[SevenNet-l3i5 (machine-learned potential)] K4ZnP2 (R-3m): volume = 34.9 A^3/atom; vs observed: volume = 34.53 Å³/atom (diffraction)
[GGA-PBEsol] CuZr (Cm): volume = 16.9 A^3/atom